Formula	Space group	System	Functional	Volume [Å³/atom]	lab value
WAlN2 (tungsten aluminum nitride)	P6_3/mmc	-	DFT (PBE)	9.5	-
intermetallic AuIn4	I4/mmm	-	SevenNet-l3i5 (machine-learned potential)	25.4	-
4H-Ge	P63/mmc	-	AM05	23.2	Ge (Fd-3m): volume = 22.64 Å³/atom (298 K, diffraction)
ordered Hf0.5Ti0.5O2	C2/m	under uniaxial strain of +1.5% in the [010] direction	DFT (PBE)	13.0	-
GaScN2	P-6m2	-	PET-OMat-S (machine-learned potential)	12.6	-
RuCu	R-3m	-	DFT (PBE)	13.1	-
InGa3TeSe3	P3m1	-	PBE+D3(BJ)	27.0	-
delafossite silver nickelate	R-3m	under uniaxial strain of -0.8% in the [11-20] direction	DFT (PBE)	11.7	unstrained AgNiO2 (R-3m): volume = 11.45 Å³/atom (diffraction)